[r2SCAN meta-GGA] cubic Li2AuGa (space group F-43m), Ge replacing Ga, 1 in 8: lattice constant a = 6.160 Å, mean distance from the doped site to its 8 nearest neighbours = 2.666 Å, change in volume per atom = -0.134 %
[PET-OMat-S (machine-learned potential)] rhombohedral LaMnCoGe (space group R3m): volume = 19.3 Å³/atom
[SevenNet-0 (machine-learned potential)] (11-20) hexagonal LiYGa4 surface (space group P-6m2), 4.4 Å film: surface energy = 0.79 J/m2
[DFT-LDA] HfSn2GeO8 (space group P-1): mean electron mass = 0.29 m_e
[r2SCAN meta-GGA] MgZn4S5, (11-20) film, about 8 Å thick (on the ordered crystal's own axes): calculated smallest direct gap = 3.171 eV
[HSE06@PBE] trigonal In4Se3S (space group P3m1), neutral S vacancy defect, 32-atom cell: calculated widest gap near the Fermi level = 0.828 eV, calculated gap between filled and empty levels = 0.828 eV
[SCAN] Co2CuAg (space group P-6m2): density of states within about 0.4 eV of the Fermi level = 0.547 states/eV per atom, spin polarisation near the Fermi level = -49.43 %, largest spin moment on one atom = 1.932 μB
[GGA-PBE] (010) orthorhombic SnGe4Si surface (space group Imm2), 4.1 Å film, hydrogen-capped: electron affinity = 3.33 eV
[GGA-PBE] Si6GeC3Sn2 (space group Cm): volume = 17.7 Å³/atom
[r2SCAN+D3(BJ)] (100) tetragonal CaBe2Ge2 surface (space group P4/nmm), 12.1 Å film: work function = 3.93 eV
[GGA-PBEsol] MgCu2-type ZrV2: density of states within about 0.4 eV of the Fermi level = 1.693 states/eV per atom
[LAK] tetragonal LaC2 (space group I4/mmm), Ce substituting for La, 1 in 8 (remark: doubtful: it includes the strain energy of another functional's geometry): substitution energy = 0.26 eV
[r2SCAN+rVV10] orthorhombic CrWCN (space group Pmm2): density of states within about 0.4 eV of the Fermi level = 0.371 states/eV per atom
[rSCAN] Nb2CAs MAX phase, neutral H interstitial, 32-atom cell: density of states within about 0.4 eV of the Fermi level = 0.336 states/eV per atom
[GGA-PBE] (010) orthorhombic Ti3CoPd2Ge3 surface (space group Amm2), 5.7 Å film: mean distance to the nearest neighbour = 2.537 Å, distance between the film's outermost nuclei = 3.949 Å, shortest distance between two atoms = 2.496 Å
[MACE-MPA-0 (machine-learned potential)] Mn3Co3Sn2 (space group Amm2): bulk modulus = 103 GPa
[GGA-PBE] (010) monoclinic Pb2STe surface (space group C2/m), 4.4 Å film: ionization energy = 4.77 eV
[r2SCAN meta-GGA] monoclinic TaWGe2Si2 (space group C2/m): density of states within about 0.2 eV of the Fermi level = 0.247 states/eV per atom
[revPBE] Ta2VC3 (space group P-3m1), (10-10) surface, 5.4 Å film: density of states within about 0.2 eV of the Fermi level = 0.380 states/eV per atom
[GGA-PBEsol] ScInN2 (space group P4/mmm), (110) surface, 4.6 Å film: mean distance to the nearest neighbour = 2.179 Å, distance between the film's outermost nuclei = 2.375 Å, shortest distance between two atoms = 2.085 Å
[GGA-PBE] cubic BAs (space group F-43m), (110) surface, 11.8 Å film (remark: doubtful: the gap is so narrow that the bands may be crossed or inverted): calculated band gap = 0.14 eV; vs measured: BAs (cubic, F-43m): band gap 2.1 eV (single crystal, (110) face, approximate, interior of cleaved surface, p-type, possible tip-induced band bending, scanning tunnelling spectroscopy)
[PBE+D3(BJ)] trigonal HfSnSSe3 (space group P3m1), neutral Hf vacancy defect, 24-atom cell (remark: doubtful): net spin moment of the cell = 0.339 μB, largest spin moment on one atom = 0.055 μB
[GGA-PBE] monoclinic Hf2TiVO8 (space group Cm), N replacing O (next to 1 Hf, 1 Ti and 1 V), 12.5% N: calculated widest gap near the Fermi level = 1.715 eV, calculated gap between filled and empty levels = 1.715 eV
[PBE+D3(BJ)] rhombohedral BiSbBr6 (space group R3): mean electron mass = 0.67 m_e
[PBEsol+D3(BJ)] rhombohedral In5PAsSb3 (space group R3m) (remark: doubtful: it includes the strain energy of another functional's geometry): energy of formation = -0.02 eV/atom
[r2SCAN meta-GGA] vacancy-ordered double perovskite Rb2WCl6 (space group Fm-3m), neutral Rb vacancy, 36-atom cell, from the pure elements: defect formation energy = 3.08 eV
[HSE06@PBE] trigonal In5AlP5As (space group P3m1), Ga replacing Al, 1 in 4: calculated widest gap near the Fermi level = 1.147 eV, calculated gap between filled and empty levels = 1.147 eV
[DFT-LDA] bulk Janus 3R-MoSSe, sheet, 1 layer: energy of formation = -0.83 eV/atom
[PBE+D3(BJ)] monoclinic MgZnBr4 (space group P2/m), sheet, 1 layer: hole mass (harmonic mean over directions) = 0.819 m_e
[WC] AgGaAsBr (space group Cc) (remark: doubtful: it includes the strain energy of another functional's geometry): energy of formation = -0.22 eV/atom
[rev-vdW-DF2] orthorhombic boron nitride (BN) (space group Fmm2): volume = 8.9 Å³/atom; vs measured: BN (F-43m): volume 5.91 Å³/atom (diffraction)
[MACE-MPA-0 (machine-learned potential)] ZrTiSe2Te2, neutral Se-on-Te antisite (next to 1 Ti and 2 Zr) in a sheet, 36-atom cell, from the pure elements: defect formation energy = -0.53 eV